Li2NiFe2O5 (space group C2/m) | r2SCAN+U | largest atomic moment 4.00 μB | magnetisation 1.28 T | lead of parallel spins over the best other order -43 meV per magnetic atom
La2In3N5 (space group Cmc21) | r2SCAN | energy of formation -0.64 eV/atom
LaZrF7 (space group C2/m) | r2SCAN+rVV10 | volume 14.0 Å³/atom
RbK2Na6Sb3 (space group P-3m1), (10-11) surface | r2SCAN | surface energy 0.31 J/m2
ZrMoO4 (space group P21/c) | r2SCAN | density 6.10 g/cm³ | energy above competing phases 22 meV/atom | cohesive energy 6.69 eV/atom | states at Fermi level 0.08 per eV per atom
Sc6Ni8Ru8Si7 (space group Fm-3m) | r2SCAN | volume 13.7 Å³/atom
Y2Se3 (space group R-3c) | r2SCAN+rVV10 | density 4.83 g/cm³ | cohesive energy 5.52 eV/atom; vs measured: Y2Se3 (Fddd): density = 5.13 g/cm³
SnMo6S8 (space group R-3) | r2SCAN+rVV10 | bulk modulus 70 GPa; vs measured: bulk modulus = 84 GPa (high-pressure synchrotron powder diffraction)
Ni2HfO5 (space group Pbam) | r2SCAN+U | largest atomic moment 1.60 μB | magnetisation 0.00 T | lead of parallel spins over the best other order -1 meV per magnetic atom
GaTiN (space group P4/nmm) | r2SCAN | density 5.74 g/cm³ | energy above competing phases 52 meV/atom | cohesive energy 5.35 eV/atom | states at Fermi level 0.38 per eV per atom
Zn3O2Se (space group P42/mnm) | r2SCAN+rVV10 | energy of formation -1.27 eV/atom
LaTiSbS6 (space group Cmc21) | r2SCAN+rVV10 | density 4.15 g/cm³ | energy above competing phases 130 meV/atom | cohesive energy 4.57 eV/atom
Ni3IrO6 (space group R3) | HSE06 | calculated least direct gap 0.66 eV
Ti2VTeSe4 (space group P1) | r2SCAN+rVV10 | volume 21.6 Å³/atom
MgBePN3 (space group Cc) | r2SCAN | volume 9.2 Å³/atom
YScAl2O6 (space group C2/c) | r2SCAN | net moment 0.00 μB/atom
Pb2ReTcO6 (space group Imma) | r2SCAN | energy of formation -1.48 eV/atom
FeGeTe (space group C2/m) | r2SCAN | energy of formation 0.18 eV/atom
WMoS4 (space group Pmm2) | r2SCAN+rVV10 | density 5.71 g/cm³ | energy above competing phases 22 meV/atom | cohesive energy 5.38 eV/atom
MgAgBi (space group Pnma), (210) surface | r2SCAN+rVV10 | surface energy 0.54 J/m2
CrNb2S4 (space group P-3m1) | r2SCAN+rVV10 | largest atomic moment 3.25 μB | magnetisation 0.00 T | size of the spin polarisation at Fermi level 0.00 % | lead of parallel spins over the best other order -142 meV per magnetic atom
TiVMoSe5 (space group P-3) | r2SCAN+rVV10 | density 5.85 g/cm³ | energy above competing phases 32 meV/atom | cohesive energy 4.69 eV/atom | states at Fermi level 0.20 per eV per atom
C20H2O10N20Se18 (space group P-1) | r2SCAN+D4 | volume 16.3 Å³/atom
LiNi4Be8 (space group I4/mmm) | a learned potential, on a structure that the potential relaxed and DFT didn't | volume by a learned potential, on a structure that it relaxed and DFT didn't 9.24 Å³ per atom | formation energy by a learned potential, on a structure that it relaxed and DFT didn't -0.185 eV per atom | energy above rivals by a learned potential, on a structure that it relaxed and DFT didn't 135 meV per atom